Computed values

With PBEsol, we obtain for CoGaRuZr (F-43m, no. 216) a cell volume per atom of 14 Å3/atom.

Calculations on HfO8Sn3 (Cmmm, no. 65) (-2.25% biaxial strain in the (100) plane) with PBEsol yield a cell volume per atom of 12 Å3/atom.

Calculations on In4As (P-3m1) with PBEsol yield a cell volume per atom of 24 Å3/atom.

Calculations on CSr3 (Cmme, no. 67) with PBEsol yield a cell volume per atom of 35 Å3/atom.

Calculations on CGeSi (I-4m2, no. 119) (+3% biaxial strain in the (001) plane) with PBEsol yield a cell volume per atom of 14 Å3/atom.

With HSE06+D3, we obtain for C6H2F4O2 (P21/c, no. 14) (at 2 GPa) a cell volume per atom of 10 Å3/atom.

In the lab, C18H16Cl2N4O2S2 (P-1) shows a volume of 11.07 Å³/atom (300 K, diffraction). With MACE-MPA-0+D3(BJ) (machine-learned potential), we obtain for C18H16Cl2N4O2S2 (P-1, no. 2) (remark: doubtful: it relaxed to a cell whose proportions differ from the given one's by over 8%) a cell volume per atom of 11 Å3/atom.

In experiments on Ba2ZnWO6 (Fm-3m), the volume is 13.37 Å³/atom (diffraction). Calculations on Ba2ZnWO6 (Fm-3m) with r2SCAN yield a cell volume per atom of 13 Å3/atom.

With r2SCAN, we obtain for ordered Ta0.5Nb0.5As (Imm2, no. 44) a cell volume per atom of 17 Å3/atom.

Calculations on Mg4HgPbSe4Te2 (Cm) (+3% biaxial strain in the (010) plane) with HSE06 yield a cell volume per atom of 32 Å3/atom.

With EAM (force field), we obtain for Al8MoNiTa2 (P3m1, no. 156) a cell volume per atom of 16 Å3/atom.

Calculations on ordered InAs0.875Sb0.125 (P-4m2, no. 115) (+3.6% biaxial strain in the (001) plane) with HSE06 yield a cell volume per atom of 30 Å3/atom.